Computed values

When GeSiAs2O (Cc) (-3.6% biaxial strain in the (100) plane) is calculated with GGA-PBEsol, the computed band-gap energy is 0.47 eV.
We ran r²SCAN+rVV10 on rhombohedral AgLiCl₂ (R-3m, rhombohedral) and found that its computed band-gap energy is 3.06 eV.
We ran GGA-PBE on monoclinic V₃NbO₈ (Cm, monoclinic) (collinear AFM, moments changing sign from one (010) plane to the next) and found that its computed band-gap energy is 0.00 eV.
We ran HSE06 on wurtzite CdSe ((0001)-plane biaxial strain: -0.75%) and found that its computed band-gap energy is 1.62 eV. Experimentally, unstrained CdSe (P63mc) has a band gap of 1.74 eV (300 K).
We ran PBE+D3 on monoclinic NaBS₂ (P2₁/c, monoclinic) and found that its computed band-gap energy is 2.05 eV.
When WMo4 (I4/m) (+1.5% biaxial strain in the (100) plane) is calculated with GGA-PBE, the computed band-gap energy is 0.00 eV.
When an ultrathin sheet of CoTe₂ (under an in-plane biaxial strain of +2%) is calculated with GGA-PBE, the computed band-gap energy is 0.00 eV.
We ran GGA-PBEsol on rhombohedral Ti₃Zr₂N₅ (R-3m, rhombohedral) ((0001)-plane biaxial strain: +3%) and found that its computed band-gap energy is 0.00 eV.
When diamond (C) (at 6 GPa) is calculated with HSE06@PBE, the computed band-gap energy is 5.29 eV. In experiments on C (diamond, Fd-3m) at ambient pressure, the band gap is 5.5 eV.
We ran GGA-PBEsol on rhombohedral SnPbSTe (R3m, rhombohedral) (remark: doubtful: the gap is so narrow that the bands may be crossed or inverted) and found that its computed band-gap energy is 0.09 eV.
When monoclinic PtZrS₄ (P2/m, monoclinic) ((100) in-plane biaxial strain of +1.5%, no out-of-plane cell relaxation) is calculated with rev-vdW-DF2, the computed band-gap energy is 0.60 eV.
When trigonal CdPbSe₂ (P3m1, trigonal) is calculated with HSE06@PBE, the computed band-gap energy is 1.51 eV.